Relaxed structures from a DFT study of Pt on Te's site in TeO2 (P41212)

They can include metastable forms and reference structures, such as a clean host or a free molecule. Learned potentials proposed many of the starting structures, and made any amorphous part.

A periodic cell (O64PtTe31, charge +2), relaxed in r2SCAN with forces of up to 0.11 eV/Å left:
96
Lattice="0 9.6885 -7.7035 9.6885 0 -7.7035 -9.6885 0 -7.7035" pbc="T T T"
O -0.964 9.044 -20.866
O 1.251 7.964 -19.675
Te -0.048 9.625 -19.248
O -0.734 8.406 -17.981
O 4.151 8.386 -17.874
Te -2.267 7.147 -17.402
Te 2.564 7.113 -17.345
O -3.636 5.54 -16.848
O 1.28 5.468 -16.84
O -0.922 1.718 -16.033
O -1.144 6.6 -15.992
O -6.039 6.641 -15.87
O 3.677 6.59 -15.915
Te -4.692 4.997 -15.395
Te 0.137 5.012 -15.41
Te 4.981 5.023 -15.371
Pt -0.055 0.09 -14.896
O -3.077 3.738 -14.909
O 1.737 3.717 -14.855
O -3.066 8.592 -14.882
O 1.757 8.588 -14.871
O 6.66 8.6 -14.943
O -8.142 8.598 -14.812
O -4.166 6.143 -13.984
O 0.656 6.174 -14.021
O 5.488 6.233 -13.987
O 0.51 1.405 -13.601
Te 7.096 7.393 -13.572
Te -2.57 2.606 -13.49
Te 2.294 2.578 -13.467
Te -7.441 7.441 -13.463
Te -2.553 7.415 -13.493
Te 2.283 7.424 -13.493
O -6.06 4.2 -12.994
O -1.23 4.165 -12.97
O -6.093 9.017 -13.011
O -1.18 8.969 -12.974
O 3.599 9.003 -12.974
O 3.719 4.1 -12.942
O -3.664 3.145 -12.062
O -3.651 7.965 -12.068
O 6.144 8.101 -12.107
O 1.261 3.181 -12.008
O 1.203 7.931 -12.027
O 6.267 3.014 -11.852
Te -4.961 4.766 -11.599
Te -4.999 9.533 -11.562
Te 4.701 9.547 -11.552
Te -0.141 4.729 -11.542
Te 4.663 4.759 -11.458
Te -0.115 9.485 -11.516
O -1.72 1.159 -11.11
O 7.894 5.961 -11.092
O -6.684 1.09 -10.95
O 3.092 1.154 -11.034
O 3.088 5.942 -11.004
O -6.586 5.962 -11.048
O -1.765 5.96 -11.013
O 8.931 3.524 -10.273
O -5.477 3.563 -10.163
O 4.218 8.341 -10.192
O 4.205 3.549 -10.1
O -0.63 3.553 -10.15
O -0.647 8.346 -10.113
Te 7.283 2.361 -9.936
Te -2.234 2.293 -9.672
Te -7.015 2.439 -9.687
Te 2.549 2.28 -9.622
Te -2.269 7.14 -9.626
Te 2.565 7.139 -9.608
O -3.587 0.717 -9.129
O 1.268 0.68 -9.099
O 6.092 0.742 -9.15
O -3.579 5.51 -9.076
O 1.25 5.588 -9.095
O -9.388 1.129 -8.818
O -6.114 1.712 -8.221
O -1.158 1.761 -8.223
O 3.661 1.755 -8.187
O -1.185 6.629 -8.157
Te -4.644 0.161 -7.679
Te 0.154 0.158 -7.672
Te 4.985 0.205 -7.724
Te 0.138 5.018 -7.679
O 1.745 3.723 -7.191
O -3.124 3.762 -7.06
O -4.146 1.334 -6.276
O 0.668 1.309 -6.265
O 5.517 1.316 -6.295
O 0.656 6.116 -6.227
Te -2.482 2.548 -5.787
Te 2.273 2.581 -5.795
O -1.185 4.175 -5.348
O 1.221 3.164 -4.345
Te -0.142 4.741 -3.891
O -1.78 1.058 -3.397

A periodic cell (O64PtTe31, charge -2), relaxed in r2SCAN:
96
Lattice="0 9.6885 -7.7035 9.6885 0 -7.7035 -9.6885 0 -7.7035" pbc="T T T"
O -1.411 8.978 -20.569
O 1.122 8.036 -19.854
Te -0.192 9.586 -19.281
Te 4.712 9.579 -19.233
O -1.702 6.001 -18.736
O -0.713 8.424 -17.828
O 4.163 8.44 -17.84
Te 2.533 7.12 -17.329
Te -2.26 7.154 -17.339
O -3.55 5.502 -16.802
O 1.272 5.513 -16.767
O -1.16 6.636 -15.904
O 3.672 6.59 -15.928
O -0.942 1.875 -15.836
Pt 0.575 0.581 -15.408
Te 4.943 4.948 -15.408
Te -4.695 4.997 -15.408
Te 0.094 4.981 -15.385
O -7.822 8.753 -14.978
O -3.109 3.669 -14.856
O -3.057 8.533 -14.912
O 1.732 8.503 -14.889
O 6.545 8.5 -14.854
O 1.549 3.638 -14.77
O -4.191 6.142 -14.013
O 0.634 6.119 -13.979
O 5.489 6.068 -14.002
Te -7.432 7.567 -13.577
O 0.383 1.243 -13.493
Te -2.538 7.433 -13.477
Te 2.285 7.354 -13.501
Te 7.118 7.382 -13.454
Te 2.005 2.404 -13.407
Te -2.572 2.535 -13.45
O -1.227 4.103 -12.956
O 3.596 4.076 -12.976
O -6.124 4.17 -12.977
O 3.616 8.943 -13.028
O -1.268 8.98 -12.988
O -6.098 9.091 -12.955
O 1.211 7.9 -12.058
O -3.691 7.991 -12.08
O 6.034 3.049 -12.044
O -3.691 3.108 -12.042
O 5.945 7.826 -12.046
O 1.198 3.188 -11.875
Te 4.684 4.66 -11.597
Te 4.713 9.509 -11.603
Te -5.032 4.688 -11.515
Te -0.184 4.716 -11.51
Te -0.106 9.501 -11.535
O -1.795 1.213 -11.055
O -1.869 5.947 -11.067
O -6.643 6.038 -11.068
O 3.103 6 -11.07
O 3.082 1.167 -11.035
O 9.087 3.595 -10.158
O -0.714 8.279 -10.249
O 4.1 8.464 -10.158
O -5.618 3.597 -10.138
O -0.748 3.617 -10.086
O 4.166 3.568 -10.137
Te -7.29 2.009 -9.707
Te -2.312 7.12 -9.66
Te 2.531 7.119 -9.663
Te -2.338 2.288 -9.611
Te 2.578 2.31 -9.617
Te 7.563 2.262 -9.535
O 1.242 5.486 -9.164
O -3.574 0.638 -9.133
O 1.287 0.679 -9.092
O -3.626 5.493 -9.111
O 6.209 0.681 -9.026
O -6.056 1.552 -8.345
O -1.195 6.547 -8.26
O 3.665 6.584 -8.257
O -1.189 1.735 -8.223
O 3.721 1.752 -8.225
Te -4.711 0.098 -7.727
Te 0.143 0.146 -7.704
Te 5.005 0.131 -7.688
Te 0.127 5.009 -7.721
O -3.104 3.677 -7.184
O 1.747 3.725 -7.183
O 0.675 6.213 -6.383
O -4.181 1.277 -6.346
O 0.675 1.29 -6.317
O 5.483 1.246 -6.244
Te -2.574 2.537 -5.784
Te 2.306 2.582 -5.792
O -1.253 4.166 -5.272
O 1.163 3.086 -4.374
Te -0.113 4.716 -3.879
O 3.18 1.198 -3.535
O -1.657 1.126 -3.257
O 1.235 0.388 -1.916

A periodic cell (O64PtTe31, charge -4), relaxed in r2SCAN with forces of up to 0.12 eV/Å left:
96
Lattice="0 9.6885 -7.7035 9.6885 0 -7.7035 -9.6885 0 -7.7035" pbc="T T T"
O -1.553 9.384 -20.369
O 0.885 8.093 -20.197
Te 4.627 9.59 -19.311
O -1.653 5.955 -18.684
O -0.713 8.455 -17.894
O 4.062 8.453 -17.932
Te -2.203 7.249 -17.428
Te 2.48 7.092 -17.334
O -3.53 5.479 -16.826
O 1.271 5.484 -16.748
O 3.66 6.624 -15.96
O -1.093 6.673 -15.916
Te -4.662 4.978 -15.464
Te 0.022 5.049 -15.377
Te 4.909 4.939 -15.316
O -7.879 8.433 -15.179
O -3 3.726 -14.857
O 1.798 8.503 -14.898
O -3.101 8.551 -14.938
O 6.631 8.566 -14.921
O 1.438 3.556 -14.745
Te 8.366 8.115 -14.178
O -4.197 6.127 -14.037
O 0.641 6.115 -13.958
O 5.425 5.995 -13.926
Te -7.438 7.463 -13.612
Te -2.5 2.585 -13.45
Te 2.38 7.342 -13.507
Te -2.59 7.44 -13.541
Te 2.002 2.524 -13.283
O 0.387 1.459 -13.118
O -1.229 8.988 -13.097
O 3.639 4.12 -13.007
O 3.773 8.795 -13.019
O -6.244 9.117 -13.006
O -6.13 4.119 -12.934
O -1.157 4.131 -12.912
O -3.748 8.028 -12.155
O -3.659 3.147 -12.07
O 6.026 3.061 -12.057
O 1.287 7.969 -12.117
O 1.349 3.528 -11.784
Te 4.772 4.766 -11.682
O 6.014 7.735 -11.585
Te 4.949 9.244 -11.57
Te -0.137 9.463 -11.603
Te -0.1 0.171 -11.53
Te -4.988 4.701 -11.525
Te 9.519 4.678 -11.534
Te -0.189 4.838 -11.455
O 3.048 1.247 -11.053
O -2.048 5.852 -11.099
O -6.696 6.024 -11.083
O 3.207 6.13 -11.139
O -1.648 1.371 -10.934
O -0.773 8.148 -10.457
O 4.178 3.664 -10.197
O 9.056 3.494 -10.145
O -5.499 3.644 -10.123
O 3.914 8.647 -10.055
O -0.694 3.706 -10.017
Te -7.308 2.143 -9.729
Te -2.414 7.025 -9.669
Te 2.568 7.15 -9.67
Te 7.478 2.111 -9.59
Te 2.683 2.402 -9.592
Te -2.296 2.398 -9.495
O 6.099 0.592 -9.259
O -3.553 0.719 -9.123
O 1.374 5.342 -9.14
O -3.64 5.496 -9.057
O 1.346 0.755 -8.994
O -1.154 6.481 -8.391
O -6.057 1.643 -8.338
O 3.86 1.773 -8.278
O 3.72 6.573 -8.287
O 8.522 1.42 -8.2
O -1.153 1.808 -8.131
Pt 0.147 9.549 -7.878
Te -4.779 0.196 -7.774
Te 0.219 0.12 -7.655
Te 5.108 0.099 -7.716
Te 0.286 4.787 -7.722
O -3.11 3.624 -7.203
O 1.784 3.589 -7.134
O 5.602 1.292 -6.352
O 0.771 6.059 -6.412
O -4.227 1.279 -6.327
O 0.706 1.186 -6.195
Te -2.564 2.519 -5.775
Te 2.395 2.476 -5.623
O -1.265 4.113 -5.258
O 1.14 3.073 -4.372
O 3.068 1.395 -3.612
O -1.746 1.073 -3.388
O 1.264 0.611 -1.771

A periodic cell (O64PtTe31, charge -3, atomic moments summing to 0.9 μB), relaxed in r2SCAN:
96
Lattice="0 9.6885 -7.7035 9.6885 0 -7.7035 -9.6885 0 -7.7035" pbc="T T T"
O -1.371 8.996 -20.619
O 1.124 7.967 -19.841
Te -0.148 9.539 -19.314
Te 4.682 9.561 -19.253
O -1.707 5.987 -18.744
O -0.715 8.407 -17.864
O 4.141 8.432 -17.846
Te -2.262 7.146 -17.354
Te 2.53 7.107 -17.323
O -3.526 5.481 -16.796
O 1.246 5.52 -16.774
O 3.664 6.587 -15.911
O -1.157 6.65 -15.918
O -1.207 1.842 -15.834
Te -4.689 4.999 -15.407
Te 0.095 5 -15.366
O -7.849 8.479 -14.979
O -3.039 8.529 -14.896
O 1.75 8.527 -14.887
O 6.54 8.52 -14.873
O -3.108 3.725 -14.826
O 1.609 3.778 -14.746
O 5.523 6.079 -14.011
O -4.207 6.161 -14.016
O 0.594 6.182 -13.976
O 0.364 1.396 -13.488
Te 2.004 2.428 -13.468
Te -2.54 2.544 -13.477
Te -7.395 7.421 -13.538
Te -2.543 7.426 -13.459
Te 2.271 7.381 -13.482
Te 7.131 7.397 -13.48
O -1.197 4.12 -12.96
O 3.642 4.173 -13.015
O -6.128 9.043 -12.964
O 3.622 8.962 -13.014
O -6.108 4.132 -12.944
O -1.284 8.975 -12.948
O 6.006 3.062 -12.074
O 5.98 7.832 -12.057
O 1.203 7.949 -12.052
O -3.704 7.979 -12.07
O -3.65 3.11 -12.044
O 1.265 3.286 -11.888
Te 4.685 4.711 -11.6
Te 4.719 9.551 -11.596
Te -4.977 4.685 -11.51
Te -0.138 4.719 -11.515
Te -0.15 9.541 -11.499
O -6.402 1.266 -11.223
O -1.738 1.205 -11.059
O -1.857 5.98 -11.053
O 3.112 6.04 -11.066
O 3.062 1.165 -11.043
O -6.624 6.009 -11.035
O 4.131 3.583 -10.164
O -0.694 8.318 -10.194
O -5.517 3.643 -10.094
O -0.727 3.623 -10.096
O 9.044 3.564 -10.144
O 4.12 8.494 -10.149
Te -7.26 2.003 -9.643
Te -2.307 2.271 -9.628
Te 2.57 2.321 -9.636
Te 7.422 2.295 -9.571
Te -2.291 7.13 -9.629
Te 2.544 7.149 -9.632
O -3.504 0.593 -9.133
O 1.276 0.664 -9.101
O 6.097 0.669 -9.109
O -3.608 5.521 -9.097
O 1.281 5.491 -9.114
O -5.909 1.608 -8.365
O 3.728 6.582 -8.284
O -1.159 1.75 -8.223
O 3.703 1.764 -8.234
O -1.167 6.539 -8.238
Te -4.689 0.094 -7.745
Te 0.143 0.142 -7.703
Te 4.974 0.137 -7.702
Pt -8.934 0.753 -7.703
Te -4.737 4.951 -7.702
Te 0.138 4.972 -7.706
O -3.103 3.662 -7.198
O 1.763 3.7 -7.173
O -4.169 1.243 -6.335
O 0.665 1.274 -6.305
O 5.492 1.278 -6.291
O 0.668 6.094 -6.296
Te -2.583 2.528 -5.785
Te 2.321 2.569 -5.769
O -1.259 4.14 -5.262
O 1.163 3.061 -4.364
Te -0.127 4.682 -3.858
O -1.719 1.127 -3.268
O 1.397 0.364 -1.918

A periodic cell (O64PtTe31, charge -1, atomic moments summing to 0.9 μB), relaxed in r2SCAN:
96
Lattice="0 9.6885 -7.7035 9.6885 0 -7.7035 -9.6885 0 -7.7035" pbc="T T T"
O -1.374 9.006 -20.613
O 1.122 8.016 -19.836
Te -0.179 9.576 -19.282
Te 4.705 9.568 -19.248
O -1.71 5.995 -18.736
O -0.688 8.428 -17.842
O 4.164 8.436 -17.847
Te -2.254 7.142 -17.335
Te 2.553 7.116 -17.334
O -3.554 5.518 -16.81
O 1.297 5.497 -16.779
O -1.138 6.618 -15.913
O 3.692 6.597 -15.928
O -0.998 1.805 -15.824
Te -4.69 4.997 -15.407
Te 0.128 4.978 -15.391
O -7.88 8.688 -14.991
O -3.089 3.68 -14.874
O -3.07 8.548 -14.901
O 1.744 8.514 -14.899
O 6.561 8.505 -14.876
O 1.605 3.599 -14.808
O -4.169 6.131 -14.004
O 0.678 6.104 -13.984
O 5.507 6.085 -13.995
O 0.546 1.214 -13.59
Te -7.444 7.536 -13.564
Te -2.558 2.545 -13.465
Te -2.545 7.432 -13.479
Te 2.3 7.379 -13.5
Te 7.127 7.396 -13.467
Te 2.166 2.49 -13.386
O -1.215 4.125 -12.961
O 3.58 4.122 -12.961
O -6.109 4.174 -12.979
O -1.258 8.998 -12.973
O 3.615 8.978 -13.018
O -6.108 9.076 -12.969
O -3.68 3.114 -12.06
O 6.017 3.072 -12.051
O 1.205 7.912 -12.066
O 5.968 7.866 -12.052
O -3.691 7.975 -12.078
O 1.21 3.158 -11.902
Te 4.698 4.684 -11.569
Te 4.724 9.521 -11.593
Te -5.003 4.696 -11.542
Te -0.165 4.721 -11.518
Te -0.11 9.507 -11.533
O -6.614 6.016 -11.06
O -1.821 5.966 -11.06
O 3.116 6.008 -11.052
O -1.775 1.202 -11.046
O 3.092 1.173 -11.037
O -5.564 3.578 -10.151
O -0.68 8.311 -10.202
O -0.709 3.612 -10.094
O 4.176 3.579 -10.132
O 9.079 3.577 -10.143
O 4.128 8.471 -10.15
Te -7.196 2.164 -9.726
Te -2.307 2.298 -9.612
Te 2.574 2.3 -9.611
Te -2.289 7.123 -9.644
Te 2.548 7.128 -9.646
Te 7.539 2.242 -9.547
O -3.581 0.674 -9.127
O 1.283 0.686 -9.105
O 6.187 0.673 -9.062
O -3.601 5.504 -9.116
O 1.26 5.513 -9.14
O -6.088 1.602 -8.305
O -1.171 1.742 -8.213
O 3.717 1.748 -8.219
O -1.181 6.558 -8.235
O 3.683 6.598 -8.238
Te -4.708 0.125 -7.721
Te 0.15 0.148 -7.704
Te 5.008 0.134 -7.696
Pt -9.229 0.456 -7.704
Te -4.717 4.97 -7.704
Te 0.137 5.005 -7.712
O -3.09 3.69 -7.183
O 1.75 3.714 -7.189
O -4.189 1.295 -6.332
O 0.689 1.28 -6.304
O 5.516 1.257 -6.268
O 0.676 6.185 -6.346
Te -2.571 2.551 -5.777
Te 2.302 2.571 -5.797
O -1.251 4.162 -5.264
O 1.174 3.088 -4.372
Te -0.118 4.702 -3.863
O 3.16 1.207 -3.507
O -1.671 1.119 -3.276
O 1.214 0.544 -1.819

A periodic cell (O64PtTe31, charge +1, atomic moments summing to 0.9 μB), relaxed in r2SCAN:
96
Lattice="0 9.6885 -7.7035 9.6885 0 -7.7035 -9.6885 0 -7.7035" pbc="T T T"
O -1.475 8.975 -20.556
O 1.094 8.025 -19.842
Te -0.229 9.549 -19.294
Te 4.683 9.58 -19.255
O -1.708 6.004 -18.738
O -0.667 8.458 -17.819
O 4.136 8.469 -17.841
Te -2.254 7.126 -17.327
Te 2.567 7.122 -17.327
O -3.562 5.524 -16.819
O 1.333 5.475 -16.783
O -1.117 6.606 -15.921
O 3.709 6.611 -15.921
O -1.005 1.793 -15.815
Pt 0.432 0.434 -15.402
Te -4.697 4.992 -15.406
Te 0.148 4.993 -15.39
Te 4.969 4.971 -15.407
O -7.902 8.68 -14.996
O -3.1 3.678 -14.883
O 1.761 8.533 -14.925
O 6.532 8.47 -14.864
O -3.088 8.567 -14.891
O 1.666 3.61 -14.8
O -4.166 6.122 -13.99
O 0.691 6.117 -13.983
O 5.473 6.062 -13.97
O 0.479 1.021 -13.687
Te -7.463 7.523 -13.558
Te -2.574 2.567 -13.455
Te -2.569 7.436 -13.479
Te 2.311 7.415 -13.511
Te 7.099 7.359 -13.458
Te 2.347 2.667 -13.328
O -1.245 4.141 -12.958
O -6.091 4.211 -12.999
O -1.246 9.027 -12.983
O 3.61 8.998 -13.009
O -6.136 9.08 -12.967
O 3.606 4.147 -12.94
O -3.7 3.134 -12.051
O -3.701 7.981 -12.075
O 1.2 7.955 -12.079
O 6.011 3.108 -12.047
O 1.194 3.184 -11.952
O 5.917 7.803 -12.036
Te -4.974 4.762 -11.606
Te 4.759 9.483 -11.59
Te 4.758 4.723 -11.502
Te -0.209 4.766 -11.516
Te -0.144 9.467 -11.517
O -6.505 1.208 -11.153
O 3.105 1.241 -11.059
O -1.883 5.936 -11.072
O -6.583 6.025 -11.063
O 3.134 6.002 -11.057
O -1.73 1.216 -11.027
O -5.551 3.621 -10.163
O -0.717 8.233 -10.24
O -0.699 3.626 -10.092
O 4.205 3.612 -10.105
O 9.071 3.568 -10.136
O 4.131 8.456 -10.143
Te -7.026 2.353 -9.773
Te -2.275 2.318 -9.59
Te 2.565 2.312 -9.593
Te -2.328 7.108 -9.643
Te 2.563 7.119 -9.646
Te 7.521 2.231 -9.545
O -3.568 0.694 -9.119
O 1.267 0.716 -9.129
O -3.621 5.476 -9.134
O 1.259 5.522 -9.145
O 6.207 0.669 -9.044
O -6.076 1.673 -8.305
O -1.151 1.77 -8.181
O 3.715 1.752 -8.217
O -1.213 6.539 -8.244
O 3.683 6.594 -8.224
Te -4.697 0.15 -7.717
Te 5.013 0.134 -7.684
Te 0.159 0.162 -7.702
Te 0.132 5.014 -7.72
O -3.083 3.705 -7.188
O 1.745 3.711 -7.184
O 0.67 6.205 -6.358
O -4.214 1.329 -6.32
O 0.713 1.262 -6.269
O 5.523 1.254 -6.256
Te -2.571 2.57 -5.777
Te 2.306 2.567 -5.804
O -1.232 4.143 -5.263
O 1.228 3.105 -4.342
Te -0.114 4.69 -3.854
O -1.665 1.107 -3.265
O 1.033 0.494 -1.708

A periodic cell (O64PtTe31, charge +3, atomic moments summing to 0.9 μB), relaxed in r2SCAN with forces of up to 0.13 eV/Å left:
96
Lattice="0 9.6885 -7.7035 9.6885 0 -7.7035 -9.6885 0 -7.7035" pbc="T T T"
Pt -0.073 9.574 -22.415
O -0.957 8.923 -20.719
O 1.322 7.954 -19.67
Te -0.01 9.596 -19.146
O -0.654 8.361 -17.885
O 4.149 8.361 -17.892
Te -2.261 7.117 -17.39
Te 2.554 7.094 -17.366
O 1.271 5.44 -16.853
O -3.645 5.54 -16.875
O -1.173 6.546 -15.958
O 3.669 6.567 -15.935
O -6.032 6.652 -15.883
Te -4.689 4.992 -15.405
Te 0.138 4.992 -15.41
Te 4.97 5.022 -15.409
O 1.714 3.644 -14.865
O -3.072 3.756 -14.922
O -3.056 8.563 -14.905
O 1.762 8.587 -14.904
O 6.681 8.615 -14.881
O -8.071 8.567 -14.827
O -4.165 6.143 -13.996
O 0.678 6.151 -14.032
O 5.429 6.221 -13.991
O 0.491 1.312 -13.565
Te 7.046 7.331 -13.554
Te -2.587 2.611 -13.505
Te 2.308 2.564 -13.45
Te -2.545 7.399 -13.504
Te 2.293 7.434 -13.516
Te -7.364 7.41 -13.445
O 3.669 4.102 -12.955
O -6.046 4.2 -13.012
O -1.249 4.173 -12.958
O -6.057 9.005 -13.03
O -1.175 8.98 -13.036
O 3.609 9.002 -12.994
O -3.671 3.128 -12.061
O -3.633 7.96 -12.072
O 1.201 7.964 -12.065
O 6.106 8.03 -12.081
O 1.229 3.139 -12.021
O 6.293 3.023 -11.906
Te -4.951 4.76 -11.615
Te -4.978 9.515 -11.562
Te -0.11 9.502 -11.586
Te 4.712 9.533 -11.566
Te -0.147 4.722 -11.537
Te 4.598 4.812 -11.475
O -1.668 1.113 -11.061
O -6.587 5.943 -11.065
O 7.911 5.956 -11.097
O 3.092 1.14 -11.044
O -1.733 5.976 -10.982
O 3.044 5.96 -11.019
O 8.897 3.499 -10.328
O -5.48 3.573 -10.16
O 4.199 8.349 -10.194
O -0.637 8.386 -10.169
Te 7.184 2.443 -10.142
O -0.632 3.547 -10.139
O 4.206 3.554 -10.14
Te -2.228 2.285 -9.672
Te -6.986 2.42 -9.705
Te 2.543 2.276 -9.644
Te -2.231 7.187 -9.621
Te 2.55 7.16 -9.596
O -3.576 0.695 -9.15
O 6.104 0.748 -9.167
O 1.233 0.7 -9.115
O -3.547 5.545 -9.058
O 1.266 5.594 -9.093
O 8.734 1.587 -8.338
O -6.098 1.685 -8.24
O 3.65 1.748 -8.208
O -1.184 1.772 -8.188
O -1.116 6.738 -8.143
Te -4.622 0.144 -7.694
Te 0.152 0.144 -7.668
Te 4.999 0.218 -7.746
Te 0.153 5.045 -7.668
O 1.722 3.721 -7.198
O -3.111 3.77 -7.076
O -4.101 1.33 -6.304
O 0.679 1.297 -6.264
O 5.508 1.342 -6.316
O 0.699 6.127 -6.213
Te -2.435 2.523 -5.875
Te 2.278 2.581 -5.807
O -1.156 4.178 -5.381
O 1.239 3.16 -4.343
Te -0.124 4.738 -3.914
O -1.816 1.066 -3.468
O 3.037 1.098 -3.286
O 0.166 0.944 -0.956

A periodic cell (O32PtTe15, charge -4), relaxed in r2SCAN with forces of up to 0.18 eV/Å left:
48
Lattice="-9.6885 0 0 0 -9.6885 0 -4.8443 -4.8443 7.7035" pbc="T T T"
Te -4.659 -4.803 0.022
Pt -9.07 -9.004 0.143
O -7.853 -0.908 0.478
O -3.095 -5.976 0.63
O -3.064 -1.208 0.559
O -8.165 -5.998 0.674
O -4.158 -8.456 1.367
O -4.217 -3.586 1.394
O -9.084 -3.492 1.351
Te -7.435 -2.21 1.828
Te -7.623 -7.275 1.976
Te -2.509 -7.158 1.996
Te -2.492 -2.288 1.974
O -9.274 -8.412 2.07
O -5.975 -5.841 2.258
O -10.747 -5.578 2.382
O -11.052 -10.386 2.528
O -6.081 -10.385 2.519
O -8.601 -11.38 3.209
O -3.71 -11.488 3.337
O -3.529 -6.534 3.403
O -8.359 -6.447 3.543
O -6.918 -3.661 3.498
Te -5.338 -4.807 3.715
Te -9.832 -9.891 3.915
Te -4.93 -9.802 3.867
Te -9.778 -4.917 3.856
O -11.434 -3.649 4.162
O -11.468 -8.485 4.346
O -6.594 -8.582 4.39
O -5.798 -6.073 5.089
O -10.432 -6.015 5.245
O -10.478 -11.009 5.263
O -5.333 -10.928 5.297
Te -12.137 -12.531 5.749
Te -7.167 -7.374 5.747
Te -6.654 -12.558 5.85
Te -12.008 -7.374 5.757
O -13.242 -4.417 5.918
O -13.261 -9.031 6.329
O -8.321 -4.366 6.306
O -8.347 -9.111 6.362
O -10.818 -13.01 7.034
O -10.802 -7.977 7.063
O -5.97 -7.853 7.118
O -5.718 -12.474 7.572
Te -9.512 -14.478 7.687
Te -14.467 -9.533 7.701

A periodic cell (O32PtTe15, charge -4), relaxed in r2SCAN with forces of up to 0.22 eV/Å left:
48
Lattice="-9.6885 0 0 0 -9.6885 0 -4.8443 -4.8443 7.7035" pbc="T T T"
Te -9.601 -4.811 0.151
O -2.938 -6.125 0.403
O -7.915 -1.438 0.386
O -3.156 -1.37 0.539
O -8.256 -6.195 0.659
O -4.132 -8.47 1.278
O -4.092 -3.838 1.517
O -8.972 -3.757 1.578
Te -2.405 -7.328 1.721
Te -7.39 -2.34 1.907
O -9.223 -8.501 1.993
Te -7.691 -7.452 2.106
Te -2.465 -2.389 2.176
O -6.102 -10.37 2.289
O -10.817 -5.656 2.398
O -11.088 -10.391 2.606
O -6.043 -5.747 2.591
O -3.514 -6.698 3.114
O -3.772 -11.513 3.339
O -8.559 -11.38 3.255
O -8.448 -6.484 3.594
Te -4.716 -5.186 3.708
Te -5.293 -9.6 3.824
Te -9.824 -9.786 3.92
Te -9.748 -5.031 3.853
O -6.766 -8.466 4.023
O -11.441 -3.461 4.169
O -6.7 -3.556 4.289
O -11.462 -8.537 4.502
O -5.749 -10.794 5.247
O -4.817 -6.472 5.191
O -10.325 -10.969 5.317
O -10.508 -5.939 5.313
Te -12.14 -12.229 5.695
Te -7.227 -12.18 5.7
Te -12.065 -7.484 5.973
O -13.164 -4.059 6.064
O -8.527 -4.279 6.257
O -8.427 -9.014 6.378
O -13.252 -9.069 6.475
Te -7.053 -6.677 6.516
Pt -5.337 -4.93 6.47
O -10.884 -12.808 7.103
O -6.132 -12.825 7.142
O -10.807 -8.059 7.281
O -5.978 -7.901 7.459
Te -9.788 -14.335 7.6
Te -9.515 -9.649 7.688

A periodic cell (O64PtTe31, charge -3, atomic moments summing to 0.9 μB), relaxed in r2SCAN with forces of up to 0.12 eV/Å left:
96
Lattice="0 9.6885 -7.7035 9.6885 0 -7.7035 -9.6885 0 -7.7035" pbc="T T T"
O -1.58 9.353 -20.374
O 0.902 8.038 -20.076
Te 4.68 9.555 -19.273
O -1.664 5.97 -18.685
O 4.128 8.446 -17.864
O -0.667 8.476 -17.873
Te -2.251 7.192 -17.391
Te 2.534 7.085 -17.303
O -3.527 5.53 -16.811
O 1.312 5.487 -16.745
O -1.071 6.639 -15.932
O 3.71 6.605 -15.925
Te -4.671 4.999 -15.441
Te 0.064 5.033 -15.384
Te 4.967 4.947 -15.33
O -7.898 8.459 -15.084
O 6.671 8.538 -14.974
O -3.014 3.705 -14.876
O -3.073 8.566 -14.855
O 1.519 3.542 -14.807
O 1.809 8.5 -14.844
Te 8.325 8.044 -14.155
O -4.19 6.109 -14.008
O 5.482 5.957 -13.906
O 0.656 6.091 -13.949
O 0.574 1.155 -13.613
Te -2.514 2.57 -13.464
Te -2.552 7.426 -13.478
Te -7.435 7.458 -13.541
Te 2.064 2.395 -13.431
Te 2.365 7.339 -13.444
O 3.76 8.786 -12.963
O -6.207 9.063 -12.954
O -6.127 4.131 -12.916
O -1.215 4.143 -12.909
O 3.543 4.155 -12.942
O -1.227 8.927 -12.928
O -3.675 3.118 -12.082
O 5.994 3.058 -12.071
O -3.733 7.947 -12.091
O 1.255 7.933 -12.039
O 1.154 3.11 -11.89
Te 4.755 4.741 -11.677
Te -0.146 0.069 -11.484
Te -4.954 4.695 -11.524
Te -0.112 4.708 -11.49
Te 9.525 4.679 -11.522
O 6.001 7.723 -11.507
Te 4.94 9.243 -11.525
Te -0.083 9.516 -11.511
O -6.639 6.032 -11.062
O -1.798 5.981 -11.072
O 3.197 6.122 -11.076
O 3.113 1.19 -11.04
O -1.661 1.321 -10.914
O 4.18 3.638 -10.168
O 9.066 3.522 -10.104
O -5.453 3.644 -10.108
O -0.657 8.386 -10.136
O -0.693 3.675 -10.017
O 3.899 8.657 -10.017
Te -7.267 2.192 -9.707
Te 7.48 2.152 -9.574
Te 2.692 2.355 -9.619
Te -2.355 7.064 -9.64
Te 2.558 7.151 -9.628
Te -2.29 2.361 -9.477
O 6.093 0.619 -9.251
O -3.542 0.686 -9.098
O 1.368 5.353 -9.122
O -3.561 5.513 -9.068
O 1.318 0.693 -9.035
O -6.047 1.63 -8.32
O 3.826 1.731 -8.252
O -1.146 6.564 -8.287
O 8.489 1.458 -8.156
O 3.716 6.584 -8.236
O -1.14 1.773 -8.118
Pt 0.157 9.627 -7.78
Te 5.085 0.109 -7.728
Te -4.76 0.174 -7.742
Te 0.315 4.771 -7.686
Te 0.226 0.106 -7.639
O -3.068 3.601 -7.214
O 1.81 3.596 -7.133
O 0.767 6.045 -6.368
O -4.229 1.289 -6.315
O 5.608 1.266 -6.349
O 0.72 1.2 -6.205
Te -2.564 2.507 -5.765
Te 2.404 2.474 -5.598
O -1.277 4.107 -5.228
O 1.138 3.09 -4.369
O 3.064 1.413 -3.599
O -1.709 1.127 -3.365
O 1.255 0.692 -1.725
